Calculated properties

W2Nb (Fmmm) by MACE-MPA-0 (machine-learned potential) => energy of formation -0.1 eV/atom
Mn2Ag3Na11O9 (P3) by DFT (r2SCAN) => net moment 0.4 μB/atom
LiZnN (F-43m) by DFT-PBE => volume 10 Å³/atom; vs observed: volume = 9.67 Å³/atom (diffraction)
Al4CuPtIr2 (Pm), -1% uniaxial strain along [100] by DFT-PBE => volume 14 Å³/atom